Computed values

With SevenNet-0 (machine-learned potential), we obtain for Ag2ScLaO4 [P2/c, no. 13] (2 + 2 superlattice) a V/N of 16.9 Å³/atom.
Calculations on TlPbI3 (thallium lead iodide) [Cmcm, no. 63] with MACE-MPA-0 (machine-learned potential) yield a V/N of 43.8 Å³/atom. When TlPbI3 (Cmcm) is measured, the volume is 40.81 Å³/atom (diffraction).
Calculations on NiV6Si [P-4m2, no. 115] (2 + 2 superlattice) with GGA-PBEsol yield a V/N of 12.5 Å³/atom.
Calculations on C15 V2Hf [Fd-3m, no. 227] with PET-OMat-S (machine-learned potential) yield a V/N of 16.3 Å³/atom. Experiment gives V2Hf (Fd-3m) a volume of 16.80 Å³/atom (diffraction).
With PET-OMat-S (machine-learned potential), we obtain for NiCuPt2Co2 [Pmm2, no. 25] (1 + 1 superlattice) a V/N of 12.8 Å³/atom.
Calculations on AgCo [P-6m2, no. 187] with EAM (force field) yield a V/N of 14.3 Å³/atom.
Calculations on Nb2VTaC2N2 [Pm, no. 6] (2 + 2 superlattice) with GGA-PBEsol yield a V/N of 10.4 Å³/atom.
Calculations on A-type Y2O3 [P-3m1] with MACE-MPA-0 (machine-learned potential) yield a V/N of 13.9 Å³/atom. Measurements on Y2O3 (Ia-3) find a volume of 14.90 Å³/atom (295 K, diffraction).
With GGA-PBEsol, we obtain for CdMgTe2 [P-4m2, no. 115] a V/N of 33.8 Å³/atom.
With MACE-MPA-0 (machine-learned potential), we obtain for V2Ni [Fm-3m, no. 225] a V/N of 14.6 Å³/atom.
With LAK, we obtain for ZrN (zirconium nitride) [P6_3/mmc, no. 194] a V/N of 12.4 Å³/atom. Experiment gives ZrN (Fm-3m) a volume of 11.99 Å³/atom (diffraction).
With PET-OMAD-S (machine-learned potential), we obtain for Ag2AlTa [Pccm, no. 49] (2 + 2 superlattice) a V/N of 16.7 Å³/atom.
With GGA-PBE, we obtain for GeC3 [P-4m2] a V/N of 8.7 Å³/atom.
Calculations on AgNaO [P4/mmm, no. 123] (2 + 2 superlattice) with r²SCAN yield a V/N of 14.7 Å³/atom. Measurements on AgNaO (I-4m2) find a volume of 17.37 Å³/atom (diffraction).
Calculations on WTaSe2S2 [P3m1, no. 156] (4 + 4 superlattice) with rev-vdW-DF2 yield a V/N of 19.9 Å³/atom.
With SevenNet-0 (machine-learned potential), we obtain for In2SbAs [P3m1, no. 156] (3 + 3 superlattice) a V/N of 33.0 Å³/atom.